Computed values

Formula	Space group	System	Functional	Remark	Result	measured
hcp niobium	P63/mmc, No. 194	-	GGA-PBE	-	near-Fermi-level density of states (DOS, window half-width ≈ 0.2 eV) 1.411 states/eV per atom; mean magnitude of the group velocity on the Fermi surface 4.695 10⁵ m/s; energy per atom referenced to the P6/mmm structure 94.25 meV per atom	-
In2PAs	P3m1	-0.5% uniaxial strain along [0001]	GGA-PBEsol	-	strain energy per atom 0.216 meV per atom; applied uniaxial stress (σ > 0 for tension) -0.518 GPa	-
α2-Ti3Ga	-	+1.5% uniaxial strain parallel to [11-20]	r2SCAN+rVV10	-	atomic volume 16.1 Å³ per atom	unstrained Ti3Ga (P63/mmc): volume 16.54 Å³/atom (diffraction)
CdSnPAs	R3m	-	PBE+D3(BJ)	-	atomic volume 27.3 Å³ per atom	-
HfTiNbWN4	P2/m	-	PET-OMat-S (machine-learned potential)	-	bulk elastic modulus 293 GPa	-
Li3VO4	Pmn21	-	GGA-PBE	-	distance from V to its farthest first-shell neighbor 1.733 Å	-
LiInO2	P63/mmc	-	r²SCAN	without LO-TO splitting	highest optical phonon frequency at Γ 917 cm⁻¹	-
zinc-blende cadmium telluride	F-43m, No. 216	-	GGA-PBE	-	Hill-averaged shear modulus G_H 13.35 GPa; polycrystalline Young's modulus (Hill) 35.57 GPa; C11 46.35 GPa; C12 29.93 GPa; C44 18.48 GPa	shear modulus 14 GPa (polycrystal, 298 K), Young's modulus 36.52 GPa (cubic), C11 53.51 GPa (zincblende, 298 K), C12 36.5 GPa (cubic, single crystal, 300 K, ultrasonic or resonance frequency), C44 20.18 GPa (293 K)
TiV2NbSi8	Pmm2, No. 25	-	GGA-PBEsol	-	near-Fermi-level density of states (DOS, window half-width ≈ 0.4 eV) 0.528 states/eV per atom	-
SrCaFeNbO6	F-43m, No. 216	-	SCAN	doubtful: it includes the strain energy of another functional's geometry	heat of formation -2.84 eV/atom	-
antifluorite lithium oxide	-	+3.6% equibiaxial strain in (110)	PBE+D3	-	strain energy per atom 11.67 meV per atom; ⟨σ_∥⟩ (tension positive) 5.946 GPa	-
La2Y3LuO9	Cm, No. 8	-	GGA-PBE	-	lattice parameter a 14.32 Å; b-axis lattice constant 3.583 Å; c 8.802 Å; calculated density 6.454 g/cm3; mean nearest-neighbour distance 2.286 Å; lattice parameter β (conventional cell) 100.4 degrees	-
Ca2FeMoBi4	P-4m2, No. 115	under an applied pressure of 1.5 GPa	GGA-PBE	-	near-Fermi-level density of states (DOS, window half-width ≈ 0.2 eV) 0.612 states/eV per atom; spin polarization near the Fermi level -16.63 %; maximum local spin moment 2.452 μB	-
Ir2AgCuAl12	P3m1, No. 156	under an applied pressure of 15 GPa	GGA-PBEsol	-	atomic volume 14.2 Å³ per atom	-
Li2Sr2CTe	Pmn21, No. 31	-	GGA-PBEsol	-	hole conductivity effective mass (directional harmonic mean) 0.450 mₑ	-
Ge4SSeTe2	Pm	at 1.5 GPa	LDA+SOC	doubtful: the gap is so narrow that the bands may be crossed or inverted	computed band gap 0.06 eV	-